Task: estimate the hybrid DFT (HSE06) result for Sc4PAsBi2 in P2/m.
Answer: density of states within about 0.2 eV of the Fermi level 0.150 states/eV per atom, shear modulus (Hill average) 46.90 GPa, Young's modulus (Hill average) 117.7 GPa, Poisson's ratio (Hill average) 0.255, longitudinal speed of sound in a polycrystal 4.733 km/s and transverse speed of sound in a polycrystal 2.714 km/s

Q: What does hybrid DFT (HSE06) give for Ti₂SnN in P6₃/mmc, no. 194?
A: The density of states within about 0.2 eV of the Fermi level is 0.501 states/eV per atom.

Q: What does rev-vdW-DF2 give for ScZrN in P6̄m2, no. 187 ((112̄0) in-plane biaxial strain of +1.5%)?
A: The density of states within about 0.2 eV of the Fermi level is 0.383 states/eV per atom, the energy relative to the unstrained cell is 5.796 meV/atom and the mean in-plane stress, positive in tension is 3.749 GPa.

Q: What does AM05 give for TaTiSi₂P₂ in P4mm, no. 99?
A: The density of states within about 0.2 eV of the Fermi level is 0.240 states/eV per atom.

Task: estimate the LAK result for Nb3V2Cr in Cmmm (+3.6% biaxial strain in the (001) plane).
Answer: density of states within about 0.2 eV of the Fermi level 1.346 states/eV per atom

Q: What does MS-B86bl give for Ti₄WCo₅ in P4/mmm, no. 123?
A: The density of states within about 0.2 eV of the Fermi level is 0.696 states/eV per atom and the largest spin moment on one atom is 1.220 μB.

Task: estimate the r2SCAN+rVV10 result for MgV₂Rh₃ in P4/mmm, no. 123.
Answer: density of states within about 0.2 eV of the Fermi level 1.063 states/eV per atom

Measurements on unstrained Mn3Ge (Pm-3m) find an ordered moment of 0.87 μB (powder, for Mn, saturation magnetisation per Mn).
Q: What does LAK give for Cu3Au-type Mn₃Ge (uniaxial strain ε = +1.2% along [001])?
A: The density of states within about 0.2 eV of the Fermi level is 0.989 states/eV per atom, the mean Fermi velocity is 3.695 10⁵ m/s, the spin polarisation near the Fermi level is -63.07 % and the largest spin moment on one atom is 3.915 μB.

Q: What does DFT-LDA give for ZrCu₂Ga in Fm3̄m, no. 225?
A: The density of states within about 0.2 eV of the Fermi level is 0.286 states/eV per atom and the mean Fermi velocity is 7.647 10⁵ m/s.

Q: What does TASK give for ZrNbSe₄ in I4̄m2, no. 119 (uniaxial ε_[001] = -1.5%, ε⊥ = 0)?
A: The density of states within about 0.2 eV of the Fermi level is 0.362 states/eV per atom.

Q: What does MS2 give for L12 TiRh₃ (uniaxial strain ε = +1.5% along [111])?
A: The density of states within about 0.2 eV of the Fermi level is 0.783 states/eV per atom and the mean Fermi velocity is 4.381 10⁵ m/s.

Q: What does r2SCAN+SOC give for ScZrRuCo in F4̄3m, no. 216 (remark: doubtful: a missing or small moment may come from starting with too little spin, or none)?
A: The density of states within about 0.2 eV of the Fermi level is 0.436 states/eV per atom.

Task: estimate the hybrid DFT (HSE06) result for CaYCu₂Ga₄ in Amm2, no. 38.
Answer: density of states within about 0.2 eV of the Fermi level 0.235 states/eV per atom

Q: What does DFT (PBEsol) give for Ti2Pt2Ni2InAl in P-4m2?
A: The density of states within about 0.2 eV of the Fermi level is 0.793 states/eV per atom, the shear modulus (Hill average) is 38.44 GPa, the Young's modulus (Hill average) is 107.8 GPa, the elastic constant C11 is 264.7 GPa, the elastic constant C12 is 103.3 GPa and the elastic constant C13 is 174.0 GPa.

Q: What does r2SCAN+D3(BJ) give for V₃Ir₅ in Amm2, no. 38?
A: The density of states within about 0.2 eV of the Fermi level is 0.739 states/eV per atom.

Task: estimate the mBEEF result for HfAuCu₄ in F4̄3m, no. 216 ((001) in-plane biaxial strain of -1%).
Answer: density of states within about 0.2 eV of the Fermi level 0.488 states/eV per atom

Task: estimate the MN12-L result for IrRhAgGa in F4̄3m, no. 216 (in the IrRhZnGa lattice).
Answer: density of states within about 0.2 eV of the Fermi level 0.793 states/eV per atom and mean Fermi velocity 4.447 10⁵ m/s

Q: What does DFT (PBEsol) give for Ni3Sn-type LaAl3 in P63/mmc (remark: doubtful)?
A: The density of states within about 0.2 eV of the Fermi level is 0.324 states/eV per atom.

Q: What does hybrid DFT (HSE06) give for Ta₂W₃Ni in R3̄m, no. 166?
A: The density of states within about 0.2 eV of the Fermi level is 0.987 states/eV per atom.

Task: estimate the MS2 result for Sr₂PdAg in P4/mmm, no. 123.
Answer: density of states within about 0.2 eV of the Fermi level 0.484 states/eV per atom and mean Fermi velocity 5.829 10⁵ m/s

Task: estimate the hybrid DFT (HSE06) result for Mg₂YPd₂ in I4/mmm, no. 139 (in the Mg₂YNi₂ lattice).
Answer: density of states within about 0.2 eV of the Fermi level 0.418 states/eV per atom

Task: estimate the DFT (r2SCAN) result for Pd₂P in Fm3̄m, no. 225.
Answer: density of states within about 0.2 eV of the Fermi level 0.643 states/eV per atom, mean Fermi velocity 6.116 10⁵ m/s, shear modulus (Hill average) 39.58 GPa, Young's modulus (Hill average) 110.1 GPa, elastic constant C11 217.3 GPa and elastic constant C12 144.8 GPa

Task: estimate the DFT (r2SCAN) result for Zn₃GeAl in P6₃mc, no. 186 (remark: doubtful: the k-mesh, or the interpolation on it, may be too coarse).
Answer: density of states within about 0.2 eV of the Fermi level 0.270 states/eV per atom

Q: What does DFT (PBEsol) give for Nb₂Ru₅Ir in Amm2, no. 38 (in the V₂Ru₅Ir lattice)?
A: The density of states within about 0.2 eV of the Fermi level is 1.168 states/eV per atom.

Task: estimate the DFT (PBEsol) result for AlLa₂Y in I4̄m2, no. 119 (remark: doubtful: the average over energy may be far from the value at the Fermi level itself, and can even change the other way).
Answer: density of states within about 0.2 eV of the Fermi level 1.369 states/eV per atom

Q: What does DFT (r2SCAN) give for CuCo₂Al₃ in P4/mmm, no. 123 (in the AgCo₂Al₃ lattice)?
A: The density of states within about 0.2 eV of the Fermi level is 0.419 states/eV per atom.

Q: What does rVV10 give for HfWS₂Se₂ in C2/m, no. 12 (in the HfTiS₂Se₂ lattice)?
A: The density of states within about 0.2 eV of the Fermi level is 0.688 states/eV per atom.

Task: estimate the HSE12s result for Ti₇GaN₂ in Fm3̄m, no. 225.
Answer: density of states within about 0.2 eV of the Fermi level 0.890 states/eV per atom

Q: What does HSE03+SOC give for BaRhCu2 in R-3m?
A: The density of states within about 0.2 eV of the Fermi level is 0.395 states/eV per atom and the mean Fermi velocity is 5.877 10⁵ m/s.

Task: estimate the DFT (r2SCAN) result for ScCdAg₂ in P4mm, no. 99.
Answer: density of states within about 0.2 eV of the Fermi level 0.613 states/eV per atom, mean Fermi velocity 4.465 10⁵ m/s, Drude plasma energy (mean over directions) 4.812 eV, Drude plasma energy (in the basal plane) 4.739 eV, Drude plasma energy (along c) 4.954 eV and resistivity times mean free path, ρλ (mean over directions) 11.80 10⁻¹⁶ Ω m²

Q: What does rev-vdW-DF2 give for TiNbV₄ in F4̄3m, no. 216?
A: The density of states within about 0.2 eV of the Fermi level is 1.793 states/eV per atom.

Task: estimate the optB86b-vdW result for TaMoN in P4/nmm, no. 129.
Answer: density of states within about 0.2 eV of the Fermi level 0.260 states/eV per atom